Q: What does vdW-DF-cx give for half-Heusler MgPtSb (space group F-43m) (+1% biaxial strain in the (110) plane) (remark: without LO-TO splitting)?
A: The highest optical phonon frequency at Γ is 240 cm-1.

Q: What does PBEsol+SOC give for tetragonal Al3Fe2Mn (space group P4/mmm, #123) (P = 12 GPa)?
A: The net magnetic moment μ is 0.51 Bohr magnetons per atom.

Task: estimate the DFT-LDA result for tetragonal ZnCuHf4 (space group P4/mmm, #123).
Answer: density of states within about 0.2 eV of the Fermi energy 0.755 states/eV per atom

Q: What does r2SCAN meta-GGA give for tetragonal ScGaCu2S4 (space group I-42m, #121) (at the lattice parameters of Cu2GaAlS4)?
A: The avg. NN distance r_NN is 2.269 Å and the mean distance between the scandium site and the 4 closest atoms is 2.415 Å.

Task: estimate the AM05 result for cubic MgO2 (space group Pa-3, #205).
Answer: softest optical mode frequency at q = 0 (negative if unstable) 219.2 cm-1

Q: What does SCAN give for Heusler Co2MnSi (space group Fm-3m, #225)?
A: The density of states within about 0.2 eV of the Fermi energy is 0.280 states/eV per atom, the Fermi-surface average of v_F is 5.582 10⁵ m/s, the near-E_F spin polarization is 99.54 % and the highest spin magnetic moment among all atomic sites is 3.122 μ_B.
Experiment gives it an ordered moment of 3.57 μB (Heusler, for Mn).

Task: estimate the vdW-DF-C09 result for tetragonal Sr2KSbO (space group P4/mmm, #123).
Answer: calculated bandgap 0.46 eV

Task: estimate the DFT (PBEsol) result for tetragonal Ag2Y3Sc (space group P4/mmm, #123).
Answer: volume 24.5 Å³/atom

Task: estimate the HISS result for monoclinic ordered BeHg0.5Zn0.5Se2 (space group Cm, #8).
Answer: calculated bandgap 2.45 eV

Task: estimate the HSE06 hybrid DFT result for monoclinic Sn2PbTe2Se (space group C2, #5).
Answer: calculated smallest valence-to-conduction band gap at the same k-point 0.431 eV

Task: estimate the DFT-LDA result for tetragonal SnCdGe2P4 (space group I-4, #82) (at the lattice parameters of CdZnGe2P4).
Answer: density of states within about 0.2 eV of the Fermi energy 0.535 states/eV per atom

Task: estimate the r2SCAN meta-GGA result for tetragonal Zn2Pd3Ti (space group P4/mmm, #123).
Answer: net magnetic moment μ 0.13 Bohr magnetons per atom

Task: estimate the r2SCAN meta-GGA result for tetragonal HfCaN2 (space group I41/amd, #141) (remark: doubtful: the gap is so narrow that the bands may be inverted).
Answer: direction-averaged hole mass m_h (harmonic mean) 0.570 m_0

Q: What does PET-OMAD-S (machine-learned potential) give for Cu3In (space group Pm-3m)?
A: The ΔH_f is 0.02 eV per atom.

Task: estimate the HSE06 hybrid DFT result for trigonal Zr2Ta2CN (space group P3m1, #156).
Answer: calculated bandgap 0.00 eV

Q: What does rVV10 give for tetragonal MnCa2O2Cl2 (space group I4/mmm, #139)?
A: The ΔH_f is -2.40 eV per atom.

Q: What does DFT (PBEsol) give for trigonal ordered InP0.25As0.25Sb0.5 (space group P3m1, #156)?
A: The softest optical mode frequency at q = 0 (negative if unstable) is 26.69 cm-1, the orientation-averaged phonon thermal conductivity at 300 K is 7.411 W/m·K, the 300 K lattice thermal conductivity (LTC) transverse to the c axis is 8.063 W/m·K, the lattice thermal conductivity in the c direction at 300 K is 6.107 W/m·K and the direction-averaged lattice contribution to the thermal conductivity at 300 K with every element isotopically pure is 7.436 W/m·K.

Task: estimate the r2SCAN meta-GGA result for orthorhombic Hg2CdSTe2 (space group C222, #21).
Answer: calculated bandgap 0.00 eV

Q: What does DFT (PBEsol) give for tetragonal ZnBaSi3 (space group I-4m2, #119)?
A: The electrical resistivity at 300 K is 30.3 uOhm cm.

Task: estimate the DFT (PBEsol) result for cubic MnZr3O (space group Pm-3m, #221) (ε_[110] = -3%, uniaxial).
Answer: net magnetic moment μ 0.52 Bohr magnetons per atom

Q: What does r2SCAN meta-GGA give for zinc-blende GaAs?
A: The volume is 22.8 Å³/atom.
Experiment gives GaAs (F-43m) a volume of 22.59 Å³/atom (diffraction).

Q: What does r2SCAN meta-GGA give for orthorhombic BiInCdMg (space group Pmmm, #47) (ε_[001] = -1.6%, uniaxial)?
A: The density of states within about 0.2 eV of the Fermi energy is 0.369 states/eV per atom and the Fermi-surface average of v_F is 10.24 10⁵ m/s.

Task: estimate the DFT (PBEsol) result for hexagonal CuBa2LiAs2 (space group P-6m2, #187).
Answer: volume 25.1 Å³/atom

Q: What does rVV10 give for GeSnS2Te2 (space group P3m1) (on the lattice of TiSnS2Te2)?
A: The softest optical mode frequency at q = 0 (negative if unstable) is 20.83 cm-1.